Calculated properties

Formula & Symmetry & Case & Theory & Computed band gap [eV] & experiment \\
\hline
NiO2 & - & sheet, two layers, turned 180°, O over O & HISS & 3.6 & - \\
Ir$_{2}$YLaAs$_{2}$ & Imm2, No. 44 & 1 + 1 superlattice & MS0 & 0.0 & - \\
Bi$_{4}$Pt$_{2}$Rb$_{3}$Cs & Amm2, No. 38 & - & PBE0 & 1.5 & - \\
strontiofluorite (strontium fluoride) & - & - & rev-vdW-DF2 & 6.7 & - \\
MgAlB4 & P6/mmm & 1 + 1 superlattice & DFT-LDA & 0.0 & MgAlB4 (phase not stated): band gap = 0 eV (a metal, no gap) \\
Al$_{2}$ScLaO$_{6}$ & P4/mmm, No. 123 & 1 + 1 superlattice & GW (G0W0 from PBE) & 3.7 & - \\
RhTi$_{2}$ & C2/m, No. 12 & - & hybrid DFT (HSE06) & 0.0 & RhTi2 (phase not stated): band gap = 0 eV (a metal, no gap) \\
Co$_{2}$CaSiGe & I4mm, No. 107 & - & TM & 0.0 & - \\
RhCaSi & P4/nmm, No. 129 & - & hybrid DFT (HSE06) & 0.0 & - \\
rutile germanium oxide & P4$_{2}$/mnm, No. 136 & - & DFT (PBEsol) & 1.6 & band gap = 4.68 eV (rutile, 10 K, optical absorption) \\
ZnCdTaN3 & Cm, #8 & periodic 1/1 multilayer & MVS & 2.2 & - \\
Na2SrSeS & P-3m1 & 2 + 2 superlattice & hybrid DFT (HSE06) & 3.4 & - \\